Simulation summary

According to DFT-PBE, tetragonal Cu₂TlTe₂ (I4/mmm) (at 2 GPa) has a unit-cell edge length a of 3.960 angstrom, a c of 15.33 angstrom, a density ρ of 8.107 g/cc, an average nearest-neighbor distance ⟨d_NN⟩ of 2.800 angstrom, a distance from thallium to the closest atom in its first coordination shell of 3.506 angstrom and a distance from Tl to its farthest first-shell neighbor of 4.314 angstrom. Experimentally, Cu2TlTe2 (I4/mmm) at ambient pressure has c = 15.21 Å (single crystal, single-crystal X-ray diffraction).

At the DFT-PBEsol level, monoclinic ordered ZnGe₀.₅Si₀.₅N₂ (P2₁) (+1.5% biaxial strain in the (001) plane) shows a unit-cell edge length a of 5.425 angstrom, a b of 5.179 angstrom, a c of 6.266 angstrom, a density ρ of 5.424 g/cc, an average nearest-neighbor distance ⟨d_NN⟩ of 1.850 angstrom and a distance from germanium to the closest atom in its first coordination shell of 1.851 angstrom.

At the DFT-r2SCAN level, TaNbP2 (C2) shows a unit-cell edge length a of 4.709 angstrom, a b of 11.43 angstrom, a c of 7.443 angstrom, a density ρ of 8.801 g/cc, an average nearest-neighbor distance ⟨d_NN⟩ of 2.532 angstrom and a conventional-cell β of 108.4 deg.

At the DFT (LDA) level, cubic Y₂CdSe₄ (Fd3̄m) (at 1 GPa) shows a unit-cell edge length a of 11.42 angstrom, a density ρ of 5.403 g/cc, an average nearest-neighbor distance ⟨d_NN⟩ of 2.645 angstrom, a distance from yttrium to the closest atom in its first coordination shell of 2.792 angstrom, a distance from Y to its farthest first-shell neighbor of 2.792 angstrom and a relative volume change of -1.468 %. Measurements on Y2CdSe4 (spinel, Fd-3m) at ambient pressure find a = 11.65 Å.

At the DFT-PBE level, orthorhombic ordered Si₀.₅Ge₀.₅ (Imm2) (+1% biaxial strain in the (001) plane) shows a unit-cell edge length a of 3.992 angstrom, a b of 13.18 angstrom, a c of 6.814 angstrom, a density ρ of 3.731 g/cc, an average nearest-neighbor distance ⟨d_NN⟩ of 2.418 angstrom and a distance from silicon to the closest atom in its first coordination shell of 2.406 angstrom.

At the DFT-PBEsol level, trigonal Li₂CuN (P3m1) shows a unit-cell edge length a of 3.625 angstrom, a c of 7.510 angstrom, a density ρ of 3.553 g/cc, an average nearest-neighbor distance ⟨d_NN⟩ of 1.991 angstrom, a distance from lithium to the closest atom in its first coordination shell of 1.889 angstrom and a distance from Li to its farthest first-shell neighbor of 2.480 angstrom.

According to DFT-PBEsol, monoclinic ordered Ga₁.₅Al₀.₅O₃ (Cm) (-3% biaxial strain in the (001) plane) has a unit-cell edge length a of 11.79 angstrom, a b of 2.917 angstrom, a c of 5.900 angstrom, a density ρ of 5.600 g/cc, an average nearest-neighbor distance ⟨d_NN⟩ of 1.845 angstrom and a distance from oxygen to the closest atom in its first coordination shell of 1.821 angstrom.

At the PBE+D3(BJ) level, WSSe (R3m) shows a unit-cell edge length a of 3.218 angstrom, a c of 18.53 angstrom, a density ρ of 8.840 g/cc and an average nearest-neighbor distance ⟨d_NN⟩ of 2.451 angstrom.

At the DFT-PBEsol level, AlBN2 (P3m1) (-1% uniaxial strain along [11-20]) shows a unit-cell edge length a of 2.854 angstrom, a c of 4.680 angstrom, a density ρ of 3.332 g/cc, an average nearest-neighbor distance ⟨d_NN⟩ of 1.637 angstrom, a distance from nitrogen to the closest atom in its first coordination shell of 1.516 angstrom and a distance from N to its farthest first-shell neighbor of 1.894 angstrom.

At the DFT-PBEsol level, tetragonal potassium bifluoride (-0.75% uniaxial strain along [110]) shows a unit-cell edge length a of 5.605 angstrom, a c of 6.756 angstrom, a density ρ of 2.444 g/cc, an average nearest-neighbor distance ⟨d_NN⟩ of 1.543 angstrom, a distance from hydrogen to the closest atom in its first coordination shell of 1.147 angstrom and a distance from H to its farthest first-shell neighbor of 1.148 angstrom. Measurements on unstrained KHF2 (I4/mcm) find a density of 2.37 g/cm³. Measurements on unstrained KHF2 (tetragonal, I4/mcm) find a = 5.681, c = 6.824 Å.

According to DFT-PBEsol, LaFeNi4 (P-6m2) (+1.5% biaxial strain in the (0001) plane) has a unit-cell edge length a of 5.043 angstrom, a c of 3.877 angstrom, a density ρ of 8.354 g/cc, an average nearest-neighbor distance ⟨d_NN⟩ of 2.504 angstrom, a distance from nickel to the closest atom in its first coordination shell of 2.422 angstrom and a distance from Ni to its farthest first-shell neighbor of 2.528 angstrom.

According to PBE+D3(BJ), tetragonal CdSnO₂ (P4mm) (at 4.5 GPa) (remark: doubtful) has a unit-cell edge length a of 3.930 angstrom, a c of 3.943 angstrom, an average nearest-neighbor distance ⟨d_NN⟩ of 2.203 angstrom, a distance from tin to the closest atom in its first coordination shell of 2.193 angstrom and a distance from Sn to its farthest first-shell neighbor of 2.193 angstrom.

At the DFT-PBE level, rhombohedral K₂Sn₂O₃ shows a unit-cell edge length a of 6.141 angstrom, a c of 14.44 angstrom, a density ρ of 3.841 g/cc and an average nearest-neighbor distance ⟨d_NN⟩ of 2.346 angstrom. Measurements on it find a = 6.001, c = 14.327 Å (single crystal, single-crystal X-ray diffraction) and a density of 3.98 g/cm³ (rhombohedral).

According to DFT-PBEsol, cubic MnGa₄ (Im3̄m) has a unit-cell edge length a of 5.511 angstrom, a density ρ of 6.622 g/cc and an average nearest-neighbor distance ⟨d_NN⟩ of 2.386 angstrom. Experimentally, it has a = 5.596 Å (cubic PtHg4 type, 300 K, powder X-ray diffraction).

At the DFT-r2SCAN level, trigonal Pb₅C₃Ge₂ (P3m1) (at 1.5 GPa) shows a unit-cell edge length a of 3.732 angstrom, a c of 19.06 angstrom, a density ρ of 8.792 g/cc, an average nearest-neighbor distance ⟨d_NN⟩ of 2.436 angstrom, a distance from lead to the closest atom in its first coordination shell of 2.273 angstrom and a relative volume change of -3.970 %.

At the DFT-PBE level, monoclinic ordered Sn₁.₅Ge₀.₅SiN₄ (Pm) (+0.75% biaxial strain in the (001) plane) shows a unit-cell edge length a of 8.347 angstrom, a b of 3.227 angstrom, a c of 8.334 angstrom, a density ρ of 5.035 g/cc, an average nearest-neighbor distance ⟨d_NN⟩ of 1.847 angstrom and a distance from tin to the closest atom in its first coordination shell of 1.999 angstrom.